DFT results

| compound | space group | method | calculated least direct gap [eV] | observed |
|---|---|---|---|---|
| ScSb₃S₆ | Pmn2₁, No. 31 | r²SCAN+rVV10 | 1.46 | - |
| Zn₃MgO₄ | I4/mmm, No. 139 | hybrid DFT (HSE06) | 4.36 | Mg0.25Zn0.75O (alloy, wurtzite, P63mc): band gap 3.8 eV (film, 300 K, optical absorption) |
| NbHf₂Co₂N₅ | Cm, No. 8 | DFT (r2SCAN) | 0.34 | - |
| cotunnite-type ZrO₂ | Pnma, No. 62 | DFT (PBEsol) | 2.83 | ZrO2 (monoclinic, P21/c): smallest direct gap 5.3 eV (electron energy loss spectroscopy) |
| BeZnMgS₃ | Pca2₁, No. 29 | r²SCAN+rVV10 | 4.03 | - |
| TaYBa₂O₆ | I4/m, No. 87 | DFT (r2SCAN) | 4.09 | TaYBa2O6 (Fm-3m): band gap 4.6 eV (powder, diffuse reflectance) |
| NiO₂H | Cm, No. 8 | hybrid DFT (HSE06) | 2.21 | - |
| KAl2SbO6 | P1 | DFT (r2SCAN) | 3.58 | - |